DFT results

OFR2 run on Ir3Mo2Pt3 (Pm, monoclinic) finished: formation energy = -0.2 eV/atom
LDA run on SrMgBiI (R-3m) (remark: doubtful: it includes the strain energy of another functional's geometry) finished: formation energy = -1.1 eV/atom
PBEsol run on CaO3Zr (Cmcm, orthorhombic) finished: formation energy = -3.3 eV/atom; vs experiment: CaO3Zr (Pnma): formation enthalpy -1767 kJ/mol (298 K, Kubaschewski's thermochemical tables)
r2SCAN run on AlMoTi2 (P4/mmm, tetragonal) finished: formation energy = -0.4 eV/atom